HSE06+D3 predicts that zinc-blende CdSe (space group F-43m) has a computed minimum vertical gap between the valence and conduction bands of 1.58 eV. When it is measured, the band gap is 1.7 eV (sphalerite, 300 K, direct).

revTPSS gives HgCr2Se4 (space group Fd-3m) a formation enthalpy of -0.48 eV atom⁻¹.

r2SCAN+U, with HSE06's ε∞ predicts that cubic perovskite RbCoF3 (remark: the highest of several) has an ω_LO(q → 0) of 476 cm⁻¹.

SCAN gives AgVO2(IO3)2 (space group Pccn) a lattice constant a of 10.643 Å, a cell parameter along the b axis of 17.661 Å and a unit-cell edge length c of 14.062 Å.

PBE gives natisite-type Li2TiGeO5 an ion-clamped dielectric constant of 3.69.

BLYP predicts that HoN (space group Fm-3m) has a lattice constant a of 4.929 Å. As measured, HoN (Fm-3m) has a = 4.875 Å (NaCl type).

HSE06 predicts that CsVO3 (space group Pbcm) (r²SCAN-relaxed geometry) has a computed band gap E_g of 4.70 eV. Experimentally, it has an optical gap of 3.37 eV (powder, indirect, Tauc plot).

vdW-DF3-opt2 predicts that enargite-type Cu3PS4 has a formation enthalpy of -0.32 eV atom⁻¹.

HSE06+D3 gives 2H-MoSe2 a lattice constant a of 3.231 Å and a unit-cell edge length c of 12.493 Å. In the lab, MoSe2 (P63/mmc) shows a = 3.288 Å (2H).

B3LYP predicts that B1 MnO (remark: in its own antiferromagnetic order) has a magnetic moment of 0.00 μB per atom.

LAK predicts that huanzalaite (MgWO4) (remark: without LO-TO splitting) has a highest Γ-point phonon frequency of 926 cm⁻¹. In the lab, it shows a highest zone-centre phonon of 916.8 cm⁻¹ (wolframite, highest Raman-active mode (Ag); infrared modes not listed, Raman spectroscopy).

HSE06 gives B3 MgS a computed minimum vertical gap between the valence and conduction bands of 4.52 eV.

LAK gives Bi12TiO20 (space group I23) (on the r2SCAN structure) a computed minimum vertical gap between the valence and conduction bands of 3.37 eV.

RPBE gives tetragonal BiOBr (remark: it relaxed far from the starting structure) a computed band gap E_g of 2.41 eV. In experiments on BiOBr (P4/nmm), the band gap is 2.6 eV (approximate value).

HSE06 predicts that AuCl3 (space group P21/c) has a V/N of 33.7 Å³ per atom. In the lab, AuCl3 (P21/c) shows a volume of 26.81 Å³/atom (diffraction).

revPBE+D3 predicts that Co3O4 (space group Fd-3m) (remark: D3 may have made this false) has a V/N of 9.4 Å³ per atom. In experiments on it, the volume is 9.43 Å³/atom (301 K, diffraction).

PBE+D3 predicts that B2 CsI (remark: without LO-TO splitting) has a highest Γ-point phonon frequency of 58 cm⁻¹. In experiments on CsI (Pm-3m), the highest zone-centre phonon is 63.71 cm⁻¹ (measured phonon dispersion).

RPBE predicts that frohbergite (FeTe2) has a formation enthalpy of -0.09 eV atom⁻¹. When it is measured, the formation enthalpy is -17.2 kcal/mol (298 K).

BLYP gives aragonite-type SrCO3 a formation enthalpy of -2.33 eV atom⁻¹. As measured, it has a formation enthalpy of -1218.7 kJ/mol (strontianite, 298 K).

r2SCAN+D4 gives ferroelectric NaNO2 a V/N of 12.8 Å³ per atom. As measured, it has a volume of 13.92 Å³/atom (diffraction).

evGW0 predicts that Zn3As2 (space group P42/nmc) (r²SCAN-relaxed geometry) has a computed minimum vertical gap between the valence and conduction bands of 0.63 eV. In experiments on Zn3As2 (I41/acd), the band gap is 1.0 eV.

r2SCAN0 predicts that Cs2HfF6 (space group P-3m1) has a V/N of 19.4 Å³ per atom. As measured, Cs2HfF6 (P-3m1) has a volume of 19.65 Å³/atom (diffraction).

PBE predicts that B1 GdAs has a spin moment per Gd atom of 6.94 μB.

r2SCAN+D4 predicts that BaCuTeF (space group P4/nmm) has a lattice constant a of 4.405 Å and a unit-cell edge length c of 9.373 Å. In experiments on BaCuTeF (P4/nmm), a = 4.43, c = 9.371 Å (cell quoted from ICSD entry 245624).